{"compound": "Hf2SSe3", "space_group": "Pm", "system": "sheet, 1 layer", "lab value": "bulk Hf2SSe3 (alloy, P-3m1): band gap = 1.35 eV (300 K, optical absorption edge)", "method": "r2SCAN+D3(BJ)", "theoretical VBM–CBM gap [eV]": 1.01}
{"compound": "orthorhombic RbSrCl3", "space_group": "No. 63", "method": "DFT-HSE06", "theoretical VBM–CBM gap [eV]": 6.50}
{"compound": "monoclinic Ga4PAs2Sb", "space_group": "No. 6", "method": "DFT (LDA)", "theoretical VBM–CBM gap [eV]": 0.00}
{"compound": "monoclinic MoReS4", "space_group": "No. 6", "method": "vdW-DF-cx", "theoretical VBM–CBM gap [eV]": 0.00}
{"compound": "monoclinic InGaAlSbAs2", "space_group": "No. 5", "method": "DFT-PBEsol", "theoretical VBM–CBM gap [eV]": 0.20}
{"compound": "α-MoO3", "system": "freestanding sheet, 1L", "lab value": "bulk MoO3 (orthorhombic layered, Pnma): band gap = 3.0 eV", "method": "HSE06@PBE", "theoretical VBM–CBM gap [eV]": 3.23}
{"compound": "hexagonal ScY2AlO6(11-20)", "space_group": "No. 187", "system": "7.1 Å thin film", "method": "DFT-PBEsol", "theoretical VBM–CBM gap [eV]": 3.21}
{"compound": "tetragonal NaLaHf2O6", "space_group": "No. 121", "method": "HSE06@PBE", "theoretical VBM–CBM gap [eV]": 6.12}
{"compound": "Ti3NbN4", "space_group": "P4/mmm", "system": "(110) surface, 4.3 Å film", "method": "DFT-PBE", "theoretical VBM–CBM gap [eV]": 0.00}
{"compound": "tetragonal Co2HfSi2", "space_group": "No. 139", "method": "PW91", "theoretical VBM–CBM gap [eV]": 0.00}
{"compound": "rhombohedral InAlZnO4", "space_group": "No. 160", "method": "DFT-PBE", "theoretical VBM–CBM gap [eV]": 1.76}
{"compound": "trigonal In3P2As(11-20)", "space_group": "No. 156", "system": "4.2 Å thin film", "method": "DFT-HSE06", "theoretical VBM–CBM gap [eV]": 2.34}